DFT results

Formula, Symmetry, Case, Theory, Result, experiment
GaS, -, "2D sheet, +1.5% in-plane uniaxial strain perpendicular to the shortest lattice vector", PET-OMAD-S (machine-learned potential), lowest ω_opt(Γ) (< 0 if imaginary) 63.29 1/cm, -
Sr2SnZrS2O4, I4/m, -, HSE06@PBE, calculated minimum direct band gap 4.628 eV, -
Ba3GeSe4, Pm-3m, -, revPBE, Hill-averaged Poisson ratio 0.259; polycrystalline longitudinal sound velocity 3.600 km s⁻¹; transverse wave speed cT in a polycrystalline solid 2.054 km s⁻¹; Debye temperature (elastic) 206.7 K, -
Ta₂O₅, Pbam, sheared by +3.6% between the [100] and [010] axes, DFT-PBE, calculated minimum direct band gap 3.029 eV, "unstrained Ta2O5 (Amm2): band gap = 4.0 eV (powder, diffuse reflectance)"